rhombohedral FeVN2 (No. 166) / DFT (PBE) / average volume per atom: 8 Å^3/atom
tetragonal TaWCo6 (No. 123), +0.8% equibiaxial strain in (001) / CHGNet 0.3.0 (machine-learned potential) / average volume per atom: 12 Å^3/atom
rhombohedral Ce2SnPbO6 (No. 146) / DFT (PBEsol) / average volume per atom: 16 Å^3/atom
hexagonal Nb2MoN3 (No. 187), under uniaxial strain of +3% in the [1-100] direction / DFT (PBEsol) / average volume per atom: 10 Å^3/atom
cubic TiNb3Li4 (No. 229), -2% equibiaxial strain in (111) / DFT (LDA) / average volume per atom: 14 Å^3/atom
ZrNi3GeSi3 (Pm) / DFT (r2SCAN) / average volume per atom: 14 Å^3/atom
rhombohedral Ga4TeSe2S (No. 160), under uniaxial strain of -1.5% in the [11-20] direction / PBE+D3(BJ) / average volume per atom: 25 Å^3/atom
monoclinic RbK5Cl6 (No. 12), +1.5% equibiaxial strain in (100) / PBE+D3 / average volume per atom: 34 Å^3/atom
orthorhombic Li2FeO3 (No. 36), +1% equibiaxial strain in (100) / PET-OMat-S (machine-learned potential) / average volume per atom: 11 Å^3/atom
trigonal elemental selenium (No. 154), +1.6% equibiaxial strain in (10-10) / PET-OMat-S+D3(BJ) (machine-learned potential) / average volume per atom: 26 Å^3/atom [lab value: unstrained Se (P3221): volume 27.10 Å³/atom (diffraction)]
orthorhombic Si2GeO6 (No. 21), +0.8% equibiaxial strain in (001) / DFT (PBEsol) / average volume per atom: 15 Å^3/atom
rock-salt VC (Fm-3m) / DFT (PBEsol) / average volume per atom: 9 Å^3/atom [lab value: volume 9.14 Å³/atom (diffraction)]
calcite-type vanadium(III) borate / PET-OMat-S (machine-learned potential) / average volume per atom: 9 Å^3/atom [lab value: volume 8.64 Å³/atom (diffraction)]
rhombohedral Pb2SSe (No. 166), +4.5% equibiaxial strain in (0001) / DFT (PBEsol) / average volume per atom: 28 Å^3/atom
triclinic SnGe5Si10 (No. 1), under uniaxial strain of -1.2% in the [010] direction / PET-OMat-S (machine-learned potential) / average volume per atom: 22 Å^3/atom
beta-tin Si (I41/amd) / DFT (PBEsol) / average volume per atom: 15 Å^3/atom [lab value: Si (Fd-3m): volume 20.02 Å³/atom (diffraction)]
tetragonal Si2GeSn (No. 115) / MS2 / average volume per atom: 24 Å^3/atom
orthorhombic WMoSe4 (No. 59), under uniaxial strain of -1% in the [010] direction / MACE-MPA-0+D3(BJ) (machine-learned potential) / average volume per atom: 20 Å^3/atom
hexagonal Nb4C2PS (No. 187), +1.2% equibiaxial strain in (0001) / SevenNet-l3i5 (machine-learned potential) / average volume per atom: 14 Å^3/atom
CdBi5 (P-62m), at 6 GPa / PET-MAD-S 1.6 (machine-learned potential) / average volume per atom: 28 Å^3/atom
orthorhombic In2Ga2AlSb5 (No. 44), -3% equibiaxial strain in (001) / SevenNet-l3i5 (machine-learned potential) / average volume per atom: 31 Å^3/atom
orthorhombic PbHgSSe (No. 25), under 3 GPa / PBE+D3 / average volume per atom: 24 Å^3/atom
orthorhombic Sn2SSe (No. 74) / DFT (PBE) / average volume per atom: 26 Å^3/atom
Co2FeAl (Cmcm) / EAM (force field) / average volume per atom: 12 Å^3/atom